DFT results

Formula	Symmetry	Case	Functional	Remark	Result	observed
Cu₃N	Pm-3m, #221	-1.5% uniaxial deformation along [111]	CAM-B3LYP	-	calculated smallest direct gap 4.385 eV; energy relative to the unstrained cell 0.633 meV/atom; uniaxial stress, positive in tension -0.948 GPa	Cu3N (cubic anti-ReO3, Pm-3m): smallest direct gap = 1.68 eV (film, 300 K, FTIR transmission and reflection)
Br₅HfIRb₂	I4mm, #107	-	HSE06 hybrid DFT	-	calculated smallest direct gap 3.767 eV	-
MgTa2O6	Imm2	-	PBE0	-	calculated smallest direct gap 5.392 eV	MgTa2O6 (P42/mnm): band gap = 4.28 eV (absorption edge in optical transmission)
H₄KNa₃Pt₂	P-4m2, #115	-	DFT-LDA	-	calculated smallest direct gap 1.226 eV	-
CuCNS	P63mc	-	DD-r²SCANH	-	calculated smallest direct gap 4.301 eV	CuCNS (rhombohedral beta-CuCNS, R3m): smallest direct gap = 3.84 eV (film, UV-vis absorption)
BeO	I4/m, #87	-	evGW0@PBEsol	-	calculated smallest direct gap 9.471 eV	BeO (wurtzite, P63mc): band gap = 10.6 eV
BaBi₂O₄	C2/m, #12	-	PBEsol+D3(BJ)	-	calculated smallest direct gap 2.616 eV	-
AgAl₂C₂Cl₈CuO₂	P1, #1	+0.75% uniaxial deformation along [010]	HSE06+D3(BJ)	-	calculated smallest direct gap 5.467 eV	-
Ge₃O₈Si	P-4, #81	(001) in-plane biaxial strain of -2.4%	HSE06 hybrid DFT	-	calculated smallest direct gap 6.198 eV; energy relative to the unstrained cell 2.296 meV/atom; mean in-plane stress, positive in tension -0.948 GPa	-
AtBiS	P2₁/m, #11	+1.5% uniaxial deformation along [100]	PBE0	-	calculated smallest direct gap 2.721 eV	-
Be₂HgS₄Zn	P3m1, #156	-	r2SCAN meta-GGA	-	calculated smallest direct gap 1.425 eV	-
ε-Bi₂O₃	-	(100) in-plane biaxial strain of +1.5%	HSE06 hybrid DFT	-	calculated smallest direct gap 3.285 eV; energy relative to the unstrained cell 2.143 meV/atom; mean in-plane stress, positive in tension 1.152 GPa	unstrained Bi2O3 (β, tetragonal, P-421c): band gap = 2.58 eV
griceite (FLi)	-	(110) in-plane biaxial strain of -1.6%	HSE06 hybrid DFT	-	calculated smallest direct gap 11.63 eV	unstrained FLi (Fm-3m): band gap = 13.6 eV (direct, at zone centre)
CuIn₃N₂S₂	P-4m2, #115	-	HISS	-	calculated smallest direct gap 0.548 eV	-
NaLaHfO4	P4/nmm	-	DFT (PBEsol)	-	calculated smallest direct gap 3.404 eV	-
wurtzite ZnTe	P63mc	+3.6% shear strain between [11-20] and [0001]	DSH	-	calculated smallest direct gap 2.479 eV	ZnTe (P63mc): band gap = 2.3 eV (nanostructure, micro-photoluminescence of single nanowires at room temperature)
BiOSbSr₄	I4mm, #107	lattice fixed to that of Ba₄SbBiO	DFT (PBEsol)	-	calculated smallest direct gap 0.690 eV	-
ClCsO₃	R3m, #160	-	r2SCAN meta-GGA	-	calculated smallest direct gap 5.851 eV	-
CaO₆Sc₂Sn	R3, #146	-	HSE06 hybrid DFT	-	calculated smallest direct gap 5.443 eV	-
Cd₅S₃SeTe₂Zn	Cm, #8	(010) in-plane biaxial strain of -3%, no out-of-plane cell relaxation	HSE06 hybrid DFT	-	calculated smallest direct gap 1.617 eV; energy relative to the unstrained cell 19.38 meV/atom; mean in-plane stress, positive in tension -3.893 GPa	-
GaSb-I	-	(110) in-plane biaxial strain of +1.5%	r2SCAN meta-GGA	doubtful: the gap is so narrow that the bands may be crossed or inverted	calculated smallest direct gap 0.137 eV	unstrained GaSb (F-43m): band gap = 0.68 eV (300 K)
MoO₄S₄W₃	Pm, #6	-3% uniaxial deformation along [100]	HISS	-	calculated smallest direct gap 2.194 eV	-
ClH₃Si	Cmc2₁, #36	under 4 GPa pressure	r²SCAN+D3(BJ)	-	calculated smallest direct gap 5.671 eV	-
F₆SrZn₂	C2/m, #12	(001) in-plane biaxial strain of +1.2%	HSE06 hybrid DFT	-	calculated smallest direct gap 7.214 eV	-